Calculations on Mo3Al8 in C2/m (uniaxial strain ε = -3% along [010]) with r2SCAN yield a V/N of 14.7 A^3/atom.
Calculations on zirconium(IV) oxide in P4_2/nmc with PET-MAD-S 1.6 (machine-learned potential) yield a V/N of 11.3 A^3/atom. In experiments on it, the volume is 11.13 Å³/atom (diffraction).
With PBE, we obtain for Mo in Im-3m (+0.75% biaxial strain in the (001) plane) a V/N of 15.9 A^3/atom. When unstrained Mo (Im-3m) is measured, the volume is 15.59 Å³/atom (diffraction).
Calculations on Fe3CoNi2 in C2/m (uniaxial strain ε = +2% along [001]) with PBE yield a V/N of 11.4 A^3/atom.
With PET-OMat-S+D3(BJ) (machine-learned potential), we obtain for zinc blende aluminium arsenide (+0.75% isotropic strain within the (001) plane) a V/N of 22.9 A^3/atom. Measurements on unstrained AlAs (F-43m) find a volume of 22.67 Å³/atom (diffraction).
Calculations on MgZn4O5 in R-3m with PBEsol yield a V/N of 9.7 A^3/atom.
With PET-OMat-S+D3(BJ) (machine-learned potential), we obtain for ScSb3Se4Te2 in R3m a V/N of 27.4 A^3/atom.
With LDA, we obtain for ZrH4 in Cmcm a V/N of 9.3 A^3/atom.
With PBEsol, we obtain for Hf2SnSiO8 in I-4m2 a V/N of 11.9 A^3/atom.
Calculations on Co4GeSi3 in P21 (at 5 GPa) with GFN1-xTB (tight binding) yield a V/N of 11.3 A^3/atom.
Calculations on MoGa in Cmcm with PET-MAD-S 1.6 (machine-learned potential) yield a V/N of 14.9 A^3/atom.
Calculations on GaSc2N3 in P3m1 with PET-OMAD-S (machine-learned potential) yield a V/N of 13.3 A^3/atom.
With PBEsol, we obtain for Zn2SeTe in P3m1 (-1.5% isotropic strain within the (11-20) plane) a V/N of 24.6 A^3/atom.
With PBE, we obtain for rock salt scandium monophosphide (external pressure of 12 GPa) a V/N of 17.0 A^3/atom. Measurements on ScP (Fm-3m) at ambient pressure find a volume of 18.74 Å³/atom (diffraction).
Calculations on YLuAl2O6 in P-3m1 (-0.8% isotropic strain within the (0001) plane) with PBE yield a V/N of 11.6 A^3/atom.
Calculations on nickel in Im-3m with r2SCAN yield a V/N of 10.6 A^3/atom. When Ni (Fm-3m) is measured, the volume is 10.94 Å³/atom (diffraction).
With PBEsol+D3(BJ), we obtain for CdI2-type anhydrous magnesium chloride (+1% isotropic strain within the (0001) plane) a V/N of 21.0 A^3/atom. Measurements on unstrained MgCl2 (P-3m1) find a volume of 22.68 Å³/atom (diffraction).
Calculations on VMo2Si6 in Fmmm (+1.5% isotropic strain within the (100) plane) with MACE-MPA-0 (machine-learned potential) yield a V/N of 13.6 A^3/atom.
With PBE, we obtain for scandium orthoaluminate in R32 (uniaxial strain ε = +1.2% along [0001]) a V/N of 10.4 A^3/atom. Experimentally, unstrained ScAlO3 (Pnma) has a volume of 9.30 Å³/atom (283 K, diffraction).
Calculations on HfTiCSi in R3m (+3% biaxial strain in the (0001) plane) with CHGNet 0.3.0 (machine-learned potential) yield a V/N of 14.9 A^3/atom.
Calculations on Mo2SeTe3 in P3m1 with PET-MAD-S 1.6+D3(BJ) (machine-learned potential) yield a V/N of 24.2 A^3/atom.
With revPBE, we obtain for LiCaBi in F-43m a V/N of 32.8 A^3/atom.
Calculations on Ga3P2As in P3m1 with GFN1-xTB (tight binding) yield a V/N of 23.0 A^3/atom.
With PBEsol, we obtain for EuAu2Sn in Fm-3m (-1.2% isotropic strain within the (110) plane) a V/N of 21.5 A^3/atom.
With r2SCAN, we obtain for cubic perovskite CsCdBr3 in Pm-3m a V/N of 34.2 A^3/atom. In experiments on CsCdBr3 (Pm-3m), the volume is 30.28 Å³/atom (diffraction).
Calculations on Ge8SiC in Imm2 with PBE yield a V/N of 20.9 A^3/atom.
Calculations on cubic hafnium(IV) oxide in Fm-3m (external pressure of 16 GPa) with PBE yield a V/N of 10.1 A^3/atom. Experimentally, HfO2 (Fm-3m) at ambient pressure has a volume of 11.15 Å³/atom (diffraction).
With MACE-MPA-0 (machine-learned potential), we obtain for elemental bismuth-I a V/N of 37.0 A^3/atom. As measured, it has a volume of 35.39 Å³/atom (diffraction).
With PBEsol, we obtain for In5AlN6 in P31m a V/N of 14.5 A^3/atom.
With r2SCAN, we obtain for Ti4Co7Ge6 in Im-3m a V/N of 12.9 A^3/atom.
Calculations on Gd2TiN3 in Immm (-1% biaxial strain in the (100) plane) with SevenNet-0 (machine-learned potential) yield a V/N of 13.1 A^3/atom.
Calculations on Ge2BiSb3Te8 in R3m (+0.5% isotropic strain within the (0001) plane) with PBE yield a V/N of 31.2 A^3/atom.